Simulation summary

crystal	symmetry	case	method	remark	result	experiment
Tl₂O (thallium(I) oxide)	R3̄m, no. 166	zinc incorporated on the thallium sublattice (site 2 of 2), 1 in 16	r2SCAN+rVV10	-	lattice constant a 3.467 Å; lattice constant c 38.70 Å; mean distance from the doped site to its 3 nearest neighbours 1.913 Å; change in volume per atom -0.805 %	-
RuB₂ (ruthenium diboride)	Pmmn, no. 59	(100) face, 10.0 Å film	hybrid DFT (HSE06)	doubtful: it includes the strain energy of another functional's geometry	surface energy 2.87 J/m2	-
zinc blende boron arsenide	-	gold incorporated on the boron sublattice, 1 in 27	DD-r2SCANH	doubtful: the moment doesn't fit the electron count, so bands are partly filled on this k-mesh	computed widest gap near the Fermi level 0.516 eV; computed gap between filled and empty levels 0.000 eV; net spin moment of the cell 0.750 μB; largest spin moment on one atom 0.122 μB	undoped BAs (cubic (zinc blende), F-43m): band gap 1.82 eV (single crystal, 300 K, UV-visible absorption)
Ti₄C₃Bi	R3̄m, no. 166	neutral bismuth vacancy defect, 32-atom cell, from the pure elements	N12	doubtful: it includes the strain energy of another functional's geometry	formation energy 0.95 eV	-
Ti₂CF₂ MXene	-	-	HSE06+D3(BJ)	-	density of states within about 0.4 eV of the Fermi level 0.254 states/eV per atom	-
Ti₄As₃	I4̄3d, no. 220	neutral titanium on the arsenic site, 28-atom cell	rSCAN	-	density of states within about 0.4 eV of the Fermi level 0.772 states/eV per atom	-
TaW2Mo	P4mm	(110) surface, 9.0 Å film	PET-OMat-S (machine-learned potential)	-	surface energy 2.98 J/m2	-
Cu₅Al₂(101̄1) surface	R3̄m, no. 166	11.5 Å film	DFT (r2SCAN)	doubtful: a label or description may not fit the structure that was computed	work function 4.34 eV	-
Sr₂Pd₃InGe₄	P4̄m2, no. 115	neutral strontium vacancy defect, 30-atom cell, from the pure elements	DFT (r2SCAN)	-	formation energy 3.78 eV	-
RuRhAl₂	Fm3̄m, no. 225	-	DFT (PBEsol)	-	density of states within about 0.2 eV of the Fermi level 0.300 states/eV per atom; mean Fermi velocity 7.856 10⁵ m/s	-
ordered W₀.₅Mo₀.₅O₃	Pm, no. 6	sheet, 1 layer	LAK	doubtful: it includes the strain energy of another functional's geometry	formation energy -2.22 eV/atom	-
GdBiO₃	Cm, no. 8	-	DFT (r2SCAN)	-	shear modulus (Hill average) 28.19 GPa; Young's modulus (Hill average) 73.33 GPa; largest spin moment on one atom 6.906 μB; Poisson's ratio (Hill average) 0.301	-
D022 MoNi₃(100) surface	-	7.1 Å film	MACE-MPA-0 (machine-learned potential)	-	surface energy 2.58 J/m2	-
Al₆BAs₇	R3m, no. 160	-	DSH	-	computed widest gap near the Fermi level 1.169 eV; computed gap between filled and empty levels 1.169 eV	-
WPO₅	C2/c, no. 15	nitrogen incorporated on the oxygen sublattice (site 1 of 3), 1 in 20	hybrid DFT (HSE06)	doubtful: it includes the strain energy of another functional's geometry	substitution energy 2.19 eV	-
HP3-silicon disulfide	-	indium incorporated on the silicon sublattice, 1 in 16	r2SCAN+D4	-	computed widest gap near the Fermi level 3.292 eV; computed gap between filled and empty levels 0.000 eV	-
Ti2V3Al	Amm2	-	DFT (PBEsol)	-	density of states within about 0.4 eV of the Fermi level 1.321 states/eV per atom; shear modulus (Hill average) 49.26 GPa; Young's modulus (Hill average) 132.8 GPa; highest zone-centre vibration of the computed cell 378.2 cm⁻¹; Poisson's ratio (Hill average) 0.348; longitudinal speed of sound in a polycrystal 6.337 km/s	-
Ir₃Ga₂Al(101) surface	P4/mmm, no. 123	8.6 Å film	HSEsol	-	density of states within about 0.2 eV of the Fermi level 0.172 states/eV per atom	-
BaSc₂ZrO₆	Pmn2₁, no. 31	yttrium incorporated on the barium sublattice, 1 in 4	DFT (PBEsol)	-	substitution energy 0.21 eV	-
Y₅Au₄Al(110) surface	P4/mmm, no. 123	7.5 Å film	hybrid DFT (HSE06)	-	work function 3.39 eV	-
SnGeSe2	P3m1	neutral Se vacancy (site 3 of 6), 36-atom cell	hybrid DFT (HSE06)	-	computed widest gap near the Fermi level 0.443 eV; computed gap between filled and empty levels 0.443 eV	-
Zr₃Mn₃Ge₂Si(101̄0) surface	P6̄2m, no. 189	22.7 Å film	hybrid DFT (HSE06)	-	magnetic moment 0.96 μB/atom	-
Y₃C₂(112̄0) surface	P3̄m1, no. 164	3.6 Å film	SG4	-	work function 1.99 eV	-
Fe (iron)	-	(0001) film, about 8 Å thick, with Ni for the outermost Fe	DFT (r2SCAN)	-	density of states within about 0.2 eV of the Fermi level 0.697 states/eV per atom; spin polarisation near the Fermi level -60.72 %; largest spin moment on one atom 2.689 μB	-